First-principles data

Task: estimate the B3PW91 result for BeCdSe2 [P-4m2, #115] (ε_biax = +1% in the (001) plane).
Answer: calculated minimum direct band gap 2.827 eV

Q: What does GGA-PBEsol give for layered α-lithium aluminate?
A: The volume per atom is 8 Å³/atom.
Measurements on LiAlO2 (P41212) find a volume of 10.43 Å³/atom (345 K, diffraction).

Q: What does HSE06 hybrid DFT give for PbTe [P63/mmc] (-0.8% uniaxial strain along [11-20])?
A: The a-axis length is 4.530 angstrom, the c is 7.935 angstrom, the calculated density is 7.926 g/cm³, the mean distance to the closest neighbouring atom is 3.276 angstrom, the min. Te–1NN distance is 3.276 angstrom and the d_max from Te to its first coordination shell is 3.279 angstrom.
As measured, unstrained PbTe (Fm-3m) has a density of 8.16 g/cm³ (given as specific gravity).

Task: estimate the PET-OMAD-S (machine-learned potential) result for ordered Mg0.5Zn1.5Pd [P6/mmm, #191].
Answer: enthalpy of formation -0.5 eV per atom

Q: What does HSE06 hybrid DFT give for hafnium monosulfide (HfS) [I41md, #109]?
A: The calculated minimum direct band gap is 0.434 eV.

Q: What does r²SCAN+SOC give for ZrAuZn [P63/mmc, #194]?
A: The enthalpy of formation is -0.6 eV per atom.

Q: What does DFT-LDA give for NaBaAgSnTeS3 [P1, #1] (remark: doubtful: it includes the strain energy of another functional's geometry)?
A: The enthalpy of formation is -0.9 eV per atom.

Task: estimate the r2SCAN meta-GGA result for ZrAgSn [P63mc, #186].
Answer: volume per atom 21 Å³/atom

Task: estimate the optB88-vdW result for Ca6HfSe5S3 [Fmm2].
Answer: volume per atom 26 Å³/atom

Task: estimate the SevenNet-l3i5 (machine-learned potential) result for In2Al3As3P2 [R3m, #160].
Answer: volume per atom 25 Å³/atom

Task: estimate the PET-OMat-S+D3(BJ) (machine-learned potential) result for Zr3S2Se4 [R3, #146] (uniaxial [0001] strain of +2%) (remark: without LO-TO splitting).
Answer: maximum zone-center phonon frequency (no LO-TO splitting) 306 cm^-1

Q: What does GGA-PBEsol give for dizirconium carbide (Zr2C) [P-3m1, #164] (same cell size and shape as Ta2C)?
A: The in-plane ρ0 × λ (⊥ c) is 9.125 10⁻¹⁶ Ω m² and the ρ0 × λ (∥ c) is 9.715 10⁻¹⁶ Ω m².

Task: estimate the r2SCAN meta-GGA result for ordered Mg0.75Hg0.25Te [P-43m, #215] (at a pressure of 2 GPa) (remark: without LO-TO splitting).
Answer: maximum zone-center phonon frequency (no LO-TO splitting) 283 cm^-1

Task: estimate the MACE-MPA-0 (machine-learned potential) result for LaGaSe2 [Pm].
Answer: enthalpy of formation -1.4 eV per atom

Q: What does HSE06 hybrid DFT give for Na2GeBr2Cl2 [Cmmm, #65] (ε = +3% along [010], all other strain components zero)?
A: The calculated E_gap is 3.7 eV.

Q: What does PET-OMat-S (machine-learned potential) give for Pd8Te [I4/mmm, #139] (uniaxial [001] strain of +1%)?
A: The volume per atom is 16 Å³/atom.

Q: What does SCAN0 give for Be3ZnTe4 [P-43m, #215]?
A: The volume per atom is 24 Å³/atom.

Q: What does optB88-vdW give for Cu3TaSe3Te [R3m, #160]?
A: The enthalpy of formation is -0.4 eV per atom.

Task: estimate the PET-OMat-S (machine-learned potential) result for Ge3Si2C [P3m1, #156] (ε_biax = +0.8% in the (11-20) plane).
Answer: total energy per atom referenced to zero strain 1.356 meV/atom and average in-plane stress (tensile positive) 1.438 GPa

Q: What does PET-OMat-S (machine-learned potential) give for CuSi2 [P4/mmm]?
A: The enthalpy of formation is 0.2 eV per atom.

Q: What does r2SCAN meta-GGA give for Sr6CuN [C2/m, #12]?
A: The enthalpy of formation is -0.2 eV per atom.

Task: estimate the HSE06 hybrid DFT result for BaSrSnO4 [Cmcm].
Answer: enthalpy of formation -2.4 eV per atom

Task: estimate the HSE12s result for Ti6Zn2AlIn3 [I4mm, #107].
Answer: N(E) within ~0.4 eV of EF 0.629 states/eV per atom and ΔH_mix relative to Ti3ZnAl2 (P4/mmm) and Ti3ZnIn2 (P4/mmm) 6.368 meV/atom

Q: What does PET-OMat-S (machine-learned potential) give for YRuAl2 [Cmcm, #63] (remark: without LO-TO splitting)?
A: The maximum zone-center phonon frequency (no LO-TO splitting) is 327 cm^-1.